Calculated properties

Q: What does r2SCAN meta-GGA give for monoclinic silver pyrosilicate (space group P2/c) (+1.5% uniaxial strain parallel to [010])?
A: The mean atomic volume is 13.5 Å³/atom.
As measured, unstrained Ag6Si2O7 (P2/c) has a volume of 13.57 Å³/atom (diffraction).

Task: estimate the DFT (PBEsol) result for cubic URhSb (space group F-43m).
Answer: mean atomic volume 22.5 Å³/atom